Calculated properties

cubic Ta2MoOs (space group Fm-3m), (111) in-plane biaxial strain of +3% by GGA-PBEsol -> volume 16.5 Å³ per atom
monoclinic Hf2MoSe6 (space group C2/m) by rev-vdW-DF2 -> volume 23.6 Å³ per atom
Si (space group Ia-3), +3% uniaxial strain along [110] by LDA -> volume 18.0 Å³ per atom [experimental value: unstrained Si (Ia-3): volume 18.26 Å³/atom (diffraction)]
tetragonal SrCuSeF (space group P4/nmm) by SevenNet-0 (machine-learned potential) -> volume 18.6 Å³ per atom [experimental value: volume 18.25 Å³/atom (diffraction)]